Calculated properties

GGA-PBE gives B₄Fe₃Mn [#6] ((001)-plane biaxial strain: -1%) a calculated band gap of 0.00 eV.
PBE0@PBE predicts that a sheet of In3Al2GaSe6 has a calculated band gap of 3.34 eV.
r²SCAN gives a sheet of Co₂CuI₆ a calculated band gap of 0.00 eV.
GGA-PBEsol gives NiSi₆V₂ [#71] a calculated band gap of 0.00 eV.
rVV10 predicts that HfZrSiGe [Pm] has a calculated band gap of 0.00 eV.
PBE+D3(BJ) predicts that MoS₄Ta [#187] ((0001)-plane biaxial strain: -2.4%) has a calculated band gap of 0.00 eV.
PW91 gives Ca₂Ge₃Pb₃ [#115] a calculated band gap of 0.00 eV.
HSE06@PBE predicts that GeO₈SiZr₂ [#47] ((010)-plane biaxial strain: -1.5%) has a calculated band gap of 3.52 eV.
HSE06@PBE predicts that BaO₆SrZr₂ [#38] has a calculated band gap of 5.16 eV.
HSE06@PBE predicts that Li5SbO5 [C2/m] has a calculated band gap of 4.78 eV.
HSE06@PBE predicts that Ge₅Si [#44] (+1.5% (001) biaxial strain, out-of-plane dimension fixed) has a calculated band gap of 0.72 eV.
HSE03 gives zinc-blende InAs [F-43m] (+2% uniaxial strain along [001]) a calculated band gap of 0.21 eV. In the lab, unstrained InAs (F-43m) shows a band gap of 0.36 eV.